DFT results

ordered Cd₀.₂₅Hg₀.₇₅Te (P4̄3m, no. 215)
functional: PBEsol
shear modulus (Hill average): 13.84 GPa
Young's modulus (Hill average): 37.38 GPa
highest zone-centre vibration of the computed cell: 144.1 cm⁻¹
energy of mixing from CdTe and HgTe in the F-43m structure: 3.265 meV/atom
Poisson's ratio (Hill average): 0.351
longitudinal speed of sound in a polycrystal: 2.860 km/s

Cr3Mo (Fm-3m)
functional: PET-OMAD-S (machine-learned potential)
shear modulus (Hill average): 91.66 GPa
Young's modulus (Hill average): 245.2 GPa
highest zone-centre vibration of the computed cell: 281.2 cm⁻¹
energy of mixing from Cr and Mo in the Im-3m structure: 48.61 meV/atom
Poisson's ratio (Hill average): 0.338
longitudinal speed of sound in a polycrystal: 6.612 km/s

half-Heusler titanium cobalt antimonide (F4̄3m, no. 216)
functional: PBEsol
shear modulus (Hill average): 81.80 GPa
Young's modulus (Hill average): 209.0 GPa
elastic constant C11: 286.1 GPa
elastic constant C12: 92.05 GPa
elastic constant C44: 72.97 GPa
expt.: Young's modulus 196 GPa (half-Heusler, polycrystal, PEM)

2H delafossite copper gallium oxide
functional: PET-OMAD-S (machine-learned potential)
shear modulus (Hill average): 55.49 GPa
Young's modulus (Hill average): 149.4 GPa
elastic constant C11: 234.6 GPa
elastic constant C12: 87.87 GPa
elastic constant C13: 102.4 GPa
elastic constant C33: 487.1 GPa

Ta2VN3 (P-6)
functional: PBEsol
shear modulus (Hill average): 179.1 GPa
Young's modulus (Hill average): 449.6 GPa
elastic constant C11: 525.3 GPa
elastic constant C12: 224.0 GPa
elastic constant C13: 146.5 GPa
elastic constant C33: 668.9 GPa

B1 sodium hydride
functional: PBEsol
shear modulus (Hill average): 20.41 GPa
Young's modulus (Hill average): 47.76 GPa
elastic constant C11: 47.54 GPa
elastic constant C12: 12.40 GPa
elastic constant C44: 22.56 GPa
highest zone-centre vibration of the computed cell: 840.2 cm⁻¹

Cu2As (P4/nmm)
functional: PET-OMAD-S (machine-learned potential)
shear modulus (Hill average): 28.29 GPa
Young's modulus (Hill average): 78.48 GPa
elastic constant C11: 154.2 GPa
elastic constant C12: 82.79 GPa
elastic constant C13: 94.83 GPa
elastic constant C33: 204.3 GPa

defect chalcopyrite mercury gallium telluride
functional: PBEsol
shear modulus (Hill average): 17.69 GPa
Young's modulus (Hill average): 44.57 GPa
elastic constant C11: 45.26 GPa
elastic constant C12: 19.51 GPa
elastic constant C13: 25.49 GPa

diamond (carbon), at 3 GPa
functional: PBE
shear modulus (Hill average): 526.5 GPa
Young's modulus (Hill average): 1132 GPa
elastic constant C11: 1067 GPa
elastic constant C12: 132.8 GPa
elastic constant C44: 570.2 GPa
expt.: C (diamond, Fd-3m) at ambient pressure: shear modulus 535.7 GPa, Young's modulus 1141 GPa, C11 1076 GPa (single crystal, 298 K, adiabatic), C12 125.2 GPa, C44 578 GPa (single crystal, 298 K)

cesium platinum iodide (Fm3̄m, no. 225)
functional: r2SCAN
shear modulus (Hill average): 5.79 GPa
Young's modulus (Hill average): 14.64 GPa
elastic constant C11: 15.54 GPa
elastic constant C12: 7.74 GPa
elastic constant C44: 7.55 GPa

MgSe₃Ti (R3̄, no. 148)
functional: PET-OMAD-S (machine-learned potential)
shear modulus (Hill average): 25.64 GPa
Young's modulus (Hill average): 67.60 GPa
elastic constant C11: 96.00 GPa
elastic constant C12: 44.85 GPa
elastic constant C13: 45.64 GPa
elastic constant C33: 93.55 GPa

MgZnO2 (P3m1)
functional: PBEsol
shear modulus (Hill average): 42.38 GPa
Young's modulus (Hill average): 114.9 GPa
elastic constant C11: 198.6 GPa
elastic constant C12: 114.0 GPa
elastic constant C13: 100.2 GPa

Ge₄TaW (P4/mmm, no. 123)
functional: MACE-MPA-0 (machine-learned potential)
shear modulus (Hill average): 106.5 GPa
Young's modulus (Hill average): 263.8 GPa
elastic constant C11: 269.0 GPa
elastic constant C12: 130.3 GPa
elastic constant C13: 94.67 GPa
elastic constant C33: 340.8 GPa

wurtzite indium nitride
functional: PBEsol
shear modulus (Hill average): 53.95 GPa
Young's modulus (Hill average): 142.8 GPa
elastic constant C11: 214.3 GPa
elastic constant C12: 106.3 GPa
elastic constant C13: 88.13 GPa
elastic constant C33: 221.5 GPa
expt.: C12 104 GPa (wurtzite, 300 K); InN (P63mc): C11 225 GPa (film, grazing-incidence inelastic x-ray scattering), C13 108 GPa (film, grazing-incidence inelastic x-ray scattering), C33 265 GPa (film, grazing-incidence inelastic x-ray scattering)

ScAu (Pm-3m)
functional: PET-OMAD-S (machine-learned potential)
shear modulus (Hill average): 39.21 GPa
Young's modulus (Hill average): 105.0 GPa
elastic constant C11: 142.0 GPa
elastic constant C12: 91.42 GPa
elastic constant C44: 52.60 GPa
Poisson's ratio (Hill average): 0.338

K4HBr3 (Pm-3m)
functional: PET-OMAD-S (machine-learned potential)
shear modulus (Hill average): 8.87 GPa
Young's modulus (Hill average): 22.34 GPa
highest zone-centre vibration of the computed cell: 315.1 cm⁻¹
Poisson's ratio (Hill average): 0.259
longitudinal speed of sound in a polycrystal: 3.328 km/s
transverse speed of sound in a polycrystal: 1.897 km/s